| crystal | space group | system | experiment | functional | remark | volume per atom [Å^3/atom] |
|---|---|---|---|---|---|---|
| tetragonal Y2MnNi4As3 | #115 | - | - | PBEsol | - | 15.2 |
| triclinic C34H44 | #2 | at 4.5 GPa | C34H44 (P-1) at ambient pressure: volume = 8.63 Å³/atom (223 K, diffraction) | HSE06+D3 | - | 6.7 |
| orthorhombic Ca2BiTlS5 | #36 | at 6 GPa | - | r2SCAN | - | 21.7 |
| HBr phase III | - | - | volume = 23.36 Å³/atom (diffraction) | LDA | - | 18.4 |
| tetragonal SiO2 | #141 | relaxed from anatase | SiO2 (P3121): volume = 12.58 Å³/atom (diffraction) | SCAN+rVV10 | - | 8.5 |
| rhombohedral SnPb4Se5 | #166 | under uniaxial strain of -1.2% in the [1-100] direction | - | PET-MAD-S 1.6 (machine-learned potential) | - | 29.1 |
| orthorhombic TaVIr10 | #44 | +2.4% equibiaxial strain in (001) | - | r2SCAN | - | 14.8 |
| rhombohedral Zr3Ta4C7 | #160 | -4.5% equibiaxial strain in (0001) | - | PBEsol | - | 11.0 |
| AlWTiHf2N5 | Imm2 | - | - | PBEsol | - | 10.1 |
| CrMnAl | I4mm | - | - | mBEEF | - | 11.6 |
| 2H-TaS2 | - | under uniaxial strain of +1.2% in the [1-100] direction | unstrained TaS2 (P63/mmc): volume = 19.18 Å³/atom (diffraction) | HSE06+D3(BJ) | - | 18.1 |
| tetragonal V4Mo3 | #139 | - | - | r2SCAN | - | 14.2 |
| tetragonal HfCr4Al3 | #123 | - | - | HSE06 | doubtful: it relaxed to a cell whose proportions differ from the given one's by over 8% | 15.7 |
| orthorhombic SnIn2GeP4 | #42 | +3% equibiaxial strain in (001) | - | PBEsol | - | 23.4 |
| monoclinic Zn4TeSSe2 | #6 | ordered Pm structure with 46% unlike-atom pairs | - | PBEsol | - | 22.8 |
| monoclinic Co2Pd3Pt4 | #12 | - | - | PET-OMat-S (machine-learned potential) | - | 14.6 |
| monoclinic NbW2Mo4 | #12 | under uniaxial strain of +0.8% in the [001] direction | - | PET-MAD-S 1.6 (machine-learned potential) | - | 16.2 |
| pyrite-type PdSe2 | - | at 6 GPa | PdSe2 (Pbca) at ambient pressure: volume = 21.20 Å³/atom (diffraction) | AM05 | - | 18.3 |
| tetragonal Y2Ni4AlSi3 | #115 | -0.8% equibiaxial strain in (001) | - | PBEsol | - | 14.6 |
| cubic PdTe2 | #205 | at 4 GPa | PdTe2 (P-3m1) at ambient pressure: volume = 23.90 Å³/atom (113 K, diffraction) | PBEsol | - | 22.7 |
| orthorhombic Hf2TiNi4Ge4 | #71 | under uniaxial strain of +0.8% in the [010] direction | - | MACE-MPA-0 (machine-learned potential) | - | 14.7 |
| orthorhombic InAl3AsSb3 | #38 | - | - | MACE-MPA-0 (machine-learned potential) | - | 29.6 |
| triclinic PbCd3Se2S2 | #1 | ordered Cm structure with 54% unlike-atom pairs | - | SevenNet-l3i5 (machine-learned potential) | - | 30.1 |
| orthorhombic BaNiGe2 | #63 | - | - | LDA | - | 20.5 |